(101̄0)-oriented hcp Ru surface (P6₃/mmc), film thickness 11.8 Å by PBE => E_surf 2.96 J/m^2
WSSe (P-3m1), sheet, 1 layer by RPBE (remark: doubtful) => ionisation energy 4.92 eV
Ti2C (Fd-3m) by PBE => density of states within about 0.4 eV of the Fermi energy 0.551 states/eV per atom
HfSnS4 (Imma), (110) surface, 10.3 Å film by LAK (remark: doubtful: it includes the strain energy of another functional's geometry) => E_surf 0.43 J/m^2
monoclinic Zn₃Cd₂PbSe₆ (Cm) by PET-MAD-S 1.6 (machine-learned potential) => bulk elastic modulus 43 GPa
SnBiSbTe4 (R3m), sheet, 2 layers by LAK (remark: doubtful) => E_vac − E_CBM 4.11 eV
half-Heusler MgPtSb (F-43m), (110) surface, 9.0 Å film by PBEsol => density of states within about 0.2 eV of the Fermi energy 0.514 states/eV per atom
tetragonal BiSrS₂F (P4/nmm), two-dimensional (2D) nanosheet, number of layers: 2 by HSE06@PBE (remark: doubtful: the k-points may have missed a band edge, or a crossing of bands) => calculated bandgap 1.12 eV; vs measured: bulk BiSrS2F (tetragonal layered, P4/nmm): band gap 1.07 eV (powder, optical absorption)